At the DFT-r2SCAN level, a dilute Sc dopant in Hf₆N in P-31m shows an E_sol(Sc) of 0.10 eV, a Sc dissolution enthalpy under solute-saturated conditions of 0.32 eV and a volume change per Sc solute atom of 1.0 Å³. At the DFT-r2SCAN level, BaPd₃Au₂ in Cmmm shows a volume of 20.3 Å^3/atom. According to HSEsol, Ag4CdZn7In4Te16 in I-4 has a volume of 30.6 Å^3/atom. At the DFT-r2SCAN level, BiPt₂O₄ in I4₁/a shows a G-modulus of 49 GPa and a Young's modulus E of 135 GPa. According to DFT-r2SCAN, the W₃₁Sn (211) surface in Fm-3m has a specific surface energy of 3.58 J/m². When Cu2MgO3 (Pmmn) is measured, the ordered moment is 0.32 μB (for Cu, very low temperature). At the r²SCAN+rVV10 level, Cu₂MgO₃ in Pmmn shows a maximum magnetic moment on an individual atom of 0.57 μ_B, a net magnetization of 0.00 T and a lowest energy among non-FM spin configurations, referenced to FM of -117 meV per magnetic atom. According to r²SCAN+rVV10, BaSrAs3 in Pnna has a volume of 28.8 Å^3/atom. According to DFT-r2SCAN, Fe₇Ga in P4/mmm has a compression modulus of 169 GPa. According to r²SCAN+rVV10, Ac₄AsTe₃ in Cmmm has a G-modulus of 29 GPa and a Young's modulus E of 74 GPa. At the DFT-r2SCAN level, the SnVO₄ (021) surface in Cmmm shows a vacuum work function of 4.80 eV. At the r²SCAN+rVV10 level, the (310) surface of K2WO4 in C2/m shows a specific surface energy of 0.44 J/m². At the DD-r²SCANH with spin-orbit coupling level, Sr₆GaN₅ in P6₃/mcm shows a calculated band gap of 1.60 eV. At the DFT-r2SCAN level, ScAl₇Ta₁₆O₄₈ in Fmmm shows a compression modulus of 253 GPa. According to DFT-r2SCAN, Ba₂NF in R-3m has a self-trapped hole level depth of 0.91 eV, a self-trapping energy of the hole polaron of 0.37 eV and a hole polaron hopping barrier of 0.05 eV. In experiments on Cs3BP2 (C2/c), the volume is 36.78 Å³/atom (diffraction). At the DFT-r2SCAN level, Cs₃BP₂ in C2/c shows a volume of 37.3 Å^3/atom. In the lab, Co2SiO4 (Pnma) shows a formation enthalpy of -2.083 eV/atom (298 K). At the DFT-r2SCAN level, γ-Co₂SiO₄ shows a formation energy per atom of -1.90 eV atom⁻¹. In experiments on ZnSO4 (Pnma), the formation enthalpy is -1.698 eV/atom (powder, standard thermochemical table). According to DFT-r2SCAN, ZnSO4 in Pnma has a formation energy per atom of -1.56 eV atom⁻¹. At the DFT-r2SCAN level, Rb4Ca3F10 in I4/mmm shows a formation energy per atom of -3.63 eV atom⁻¹. As measured, LaSi3N5 (P212121) has an optical gap of 4.5 eV (as the onset of absorption, at an unstated temperature, by diffuse reflectance). At the DD-RSH-CAM level, LaSi₃N₅ in P2₁2₁2₁ shows a calculated E_g (DD-RSH-CAM) of 5.42 eV. According to r²SCAN+rVV10, Ni₂CrTe₃ in P3m1 has a theoretical density of 6.95 g/cm3, an E_compound − E_competing phases of 55 meV atom⁻¹, a cohesive energy E_c of 3.75 eV atom⁻¹ and a density of states at the Fermi energy of 0.53 per eV per atom. In experiments on Nb3B4 (Immm), the work function is 3.89 eV (298 K). At the DFT-r2SCAN level, the Nb₃B₄ (112) surface in Immm shows a vacuum work function of 4.30 eV. According to DFT-PBEsol, BaLaPd₂Sb₂ in P-3m1 has a volume of 26.9 Å^3/atom. At the r²SCAN with independent particles and HSE06's gap, at long wavelengths level, BaAg₂GeS₄ in I-42m (gap: HSE06, wavelength: 589, thickness: 500) shows an index of refraction n(λ → ∞) at the independent-particle level of 2.39 and a long-wavelength birefringence in the independent-particle approximation of 0.167. At the DFT-r2SCAN level, Ca3N2 in Ia-3 (no spin) shows a volume of 18.5 Å^3/atom. According to DFT-HSE06, Mg4CdSe5 in Cmc21 has a calculated band gap of 3.15 eV. According to DFT-r2SCAN, the M-type HoTaO₄ (010) surface (remark: 4f levels left out) has an E_vac − E_VBM of 7.95 eV. At the DFT-HSE06 level, Sr2BiVO6 in Cmc21 shows a calculated band gap of 4.18 eV. At the DFT-r2SCAN level, Ca₂Mn₃O₈ in C2/m shows an energy lowering from the most stable collinear to a non-collinear spin structure of 0.0 meV per magnetic atom, an energy gain of noncollinear order at fixed geometry of 0.0 meV per magnetic atom, an energy gain of noncoplanar order over the lowest coplanar or collinear state of 0.0 meV per magnetic atom, an energy lowering from the trial's own spin structure to the most stable one found, whether collinear or non-collinear of 0.0 meV per magnetic atom, a net magnetic moment per magnetic atom with unconstrained spin directions of 0.00 μ_B and a magnetisation μ₀M with spins free to rotate of 0.00 T. At the DFT-PBEsol level, a dilute Ti dopant in ScHf₂N₂ in Immm shows a ΔH_sol(Ti on Hf site) of -0.14 eV, an enthalpy of solution of Ti substituting for Hf at the solubility limit of 0.08 eV and a volume change per Ti atom substituting for Hf of -3.8 Å³. According to r²SCAN+rVV10, Cu2Ni3Se8 in R-3m has a theoretical density of 6.49 g/cm3, an E_compound − E_competing phases of 104 meV atom⁻¹, a cohesive energy E_c of 3.63 eV atom⁻¹ and a density of states at the Fermi energy of 0.62 per eV per atom. According to r²SCAN+rVV10, orthorhombic MgGeN2 in Pna21 has a G-modulus of 91 GPa and a Young's modulus E of 231 GPa. At the the study of doping limits (r²SCAN, against HSE06's band edges) level, CdIn₂SeS₃ in Imm2 shows a CBM energy minus n-type Fermi-level pinning energy of -0.472 eV and an E_F − E_V at the p-type doping limit of 1.12 eV.